At the DFT (r2SCAN) level, the Sc-Hf-Ir compound ScHfIr2 [I4/mmm, tetragonal] shows a density of states within about 0.2 eV of the Fermi level of 0.414 states/eV per atom, a mean Fermi velocity of 5.734 10⁵ m/s, a Drude plasma energy (mean over directions) of 5.116 eV, a Drude plasma energy (in the basal plane) of 3.056 eV, a Drude plasma energy (along c) of 7.736 eV and a resistivity times mean free path, ρλ (mean over directions) of 13.76 10⁻¹⁶ Ω m².
At the AM05 level, the Ta-W-Ti compound TaW2Ti [Imm2, orthorhombic] shows a density of states within about 0.2 eV of the Fermi level of 0.890 states/eV per atom and a mean Fermi velocity of 4.328 10⁵ m/s.
At the DFT (r2SCAN) level, Cu2 Ge1 O3 [Imm2, orthorhombic] shows a density of states within about 0.2 eV of the Fermi level of 0.096 states/eV per atom.
According to hybrid DFT (HSE06), CsRbLi2Zn2O4 [C222] (+2% uniaxial strain along [001]) has a computed smallest direct gap of 4.051 eV.
According to SevenNet-0 (machine-learned potential), the titanium molybdenum germanide TiMoGe4 [Cmmm, orthorhombic] has a volume of 15.9 Å³/atom.
According to DFT (r2SCAN), L21 TiCo2Al (+2.4% biaxial strain in the (001) plane) (remark: without LO-TO splitting) has a highest zone-center phonon of 360 cm-1.
At the rev-vdW-DF2 level, WS2 (tungsten disulfide) [P63mc, hexagonal] shows a density of states within about 0.2 eV of the Fermi level of 0.369 states/eV per atom.
According to DFT (r2SCAN), the Mo-Nb-W compound Mo8NbW [P-1, triclinic] has a lowest optical phonon at the zone centre (negative if imaginary) of 143.6 cm⁻¹.
According to DFT (PBEsol), the Ta-W-Ru compound TaWRu4 [Cmmm, orthorhombic] has a bulk modulus of 268 GPa.
According to DFT (r2SCAN), the Lu-Ti-Sn compound LuTiSn [P4/nmm, tetragonal] has a resistivity from phonons at 300 K (in the basal plane) of 38.49 μΩ cm, a resistivity from phonons at 300 K (along c) of 74.64 μΩ cm, an electron-phonon coupling constant λ of 0.239 and an electrons' mean free path at 300 K of 5.505 nm.
At the hybrid DFT (HSE06) level, Mg1 O6 Sn1 Ti1 Zn1 [R3, rhombohedral] (remark: doubtful: it includes the strain energy of another functional's geometry) shows an energy of mixing from Zn2TiSnO6 and Mg2TiSnO6 in the R3 structure of -8.145 meV/atom.
According to r²SCAN-L, LaTiN2 [R-3m] has a density of states within about 0.2 eV of the Fermi level of 0.318 states/eV per atom and a mean Fermi velocity of 5.970 10⁵ m/s.
According to OFR2, Lu2Si2O7 (lutetium pyrosilicate) [Fd-3m, cubic] has a computed smallest direct gap of 5.382 eV. In experiments on Lu2Si2O7 (C2/m), the optical gap is 7.15 eV (10 K, exciton peak in synchrotron VUV luminescence excitation).
According to DFT (r2SCAN), the erbium bismuth oxide Er2BiO2 [I4/mmm, tetragonal] (on the lattice of La2BiO2) has a density of states within about 0.2 eV of the Fermi level of 2.182 states/eV per atom, a spin polarisation near the Fermi level of -90.89 % and a largest spin moment on one atom of 2.713 μB.
At the HSE06+D3(BJ) level, ZrPt2Se3Te3 [P3m1] shows a density of states within about 0.2 eV of the Fermi level of 0.154 states/eV per atom.
At the PET-OMAD-S (machine-learned potential) level, the vanadium molybdenum silicide V2MoSi [P42/mmc, tetragonal] shows a shear modulus (Hill average) of 120.8 GPa, a Young's modulus (Hill average) of 304.0 GPa, an elastic constant C11 of 383.2 GPa, an elastic constant C12 of 119.0 GPa, an elastic constant C13 of 118.5 GPa and an elastic constant C33 of 409.6 GPa.